| compound | space group | case | measured | method | remark | result |
|---|---|---|---|---|---|---|
| hexagonal MoP | - | - | - | PBEsol | - | wavenumber of the lowest-lying optical phonon at the Brillouin zone centre (negative if imaginary) 411.2 cm^-1 |
| AlPb2NbO6 | Pmm2 | - | - | SevenNet-l3i5 (machine-learned potential) | - | average volume per atom 12.8 Å3/atom |
| ordered WSe1.75Te0.25 | P3m1, trigonal | -1.2% biaxial strain in the (0001) plane | - | PET-MAD-S 1.6+D3(BJ) (machine-learned potential) | - | average volume per atom 20.9 Å3/atom |
| VTaO4 | I41md | - | - | HSE06 | - | max. atomic spin moment ms 1.855 Bohr magnetons |
| Bi3SbY4 | Pm-3m, cubic | - | - | r²SCAN | without LO-TO splitting | ω_max(Γ) 151 cm^-1 |
| Ba3O12Pb2SrZr2 | I4mm, tetragonal | - | - | HSE06 | - | computed Eg^dir 1.704 eV |
| AlGa2InSb4 | Cm, monoclinic | - | - | MACE-MPA-0 (machine-learned potential) | without LO-TO splitting | ω_max(Γ) 286 cm^-1 |
| α-Ga2O3 | R-3c | -1% biaxial strain in the (0001) plane | unstrained Ga2O3 (C2/m): volume 10.44 Å³/atom (273 K, diffraction) | PBE | - | average volume per atom 10.0 Å3/atom |
| GeO4Ti | Cmmm, orthorhombic | - | - | PBEsol | - | hole conductivity effective mass (directional harmonic mean) 1.657 m₀ |
| In3GaP4 | P3m1 | -1% uniaxial strain along [1-100] | - | r²SCAN | - | a-axis lattice constant 4.059 Å; lattice parameter c 27.00 Å; crystallographic density Dx 4.609 g/cm³; mean nearest-neighbour distance 2.480 Å; minimum distance from P to its nearest neighbors 2.369 Å; maximum distance from P to its first-shell neighbors 2.564 Å |
| GePt2Ru2Si3 | Pm, monoclinic | +1.5% biaxial strain in the (001) plane | - | r²SCAN | doubtful | average DOS within approximately ±0.2 eV of the Fermi level 0.094 states/eV per atom |
| LaNi2Si | R-3m, rhombohedral | +2.25% shear strain between [0001] and [11-20] | - | CHGNet 0.3.0 (machine-learned potential) | - | E_strain 0.231 meV per atom; shear stress 0.201 GPa |